Calculated properties

Yb2Eu2Bi2O in I4/mmm, +4.5% biaxial strain in the (001) plane, other dimensions held
functional: PBEsol
remark: doubtful: the average over energy may be far from the value at the Fermi level itself, and can even change the other way
density of electronic states g(E) within roughly 0.2 eV on either side of the Fermi level: 1.382 states/eV per atom

HfIr8 in I4/mmm
functional: r2SCAN
theoretical density: 21.38 g/cm³
nearest-neighbor distance averaged over all atoms: 2.733 Å
a: 8.272 Å
length of lattice vector c: 3.897 Å
average nearest-neighbor distance at the 12-coordinate Hf site: 2.769 Å

Ba2CoPO6 in Fm-3m, magnetic moments reversed on every other (001) plane
functional: r2SCAN
net magnetization: 0.00 Bohr magnetons per atom

La2CoLiC in P4/mmm
functional: PBEsol
compression modulus: 80 GPa

ZrSi2-type hafnium digermanide
functional: PBEsol
atomic volume: 17.4 Å³ per atom
experiment: volume 18.03 Å³/atom (diffraction)

Mg2ZnHgSSe3 in Pm, at 4 gigapascals
functional: r2SCAN
electron effective mass m*: 0.15 m_e

ordered Ge2.5Si0.5C2 in Cm
functional: PBEsol
atomic volume: 14.0 Å³ per atom

Ba2IrO4 in I4/mmm, (100) biaxial strain, ε = +0.8%
functional: r2SCAN
length of lattice vector c: 13.47 Å
theoretical density: 8.132 g/cm³
nearest-neighbor distance averaged over all atoms: 2.224 Å
distance from iridium to the closest atom in its first coordination shell: 1.992 Å
largest Ir–ligand distance in the first coordination shell: 2.067 Å
(100) out-of-plane strain: -0.643 %
experiment: unstrained Ba2IrO4 (K2NiF4-type layered perovskite, tetragonal, I4/mmm): a = 4.03, c = 13.333 Å

C9H5N in P-1, at 1.5 GPa
functional: rVV10
lowest optical phonon frequency at Γ (imaginary shown as negative): 37.90 cm^-1

CrPtF6 in P-1, ferromagnetic
functional: HISS
net magnetization: 0.25 Bohr magnetons per atom

B2Sb3N4P in I-4m2
functional: PBEsol
atomic volume: 13.5 Å³ per atom

PbHgSe2 in P3m1
functional: r2SCAN-L
heat of formation: -0.39 eV per atom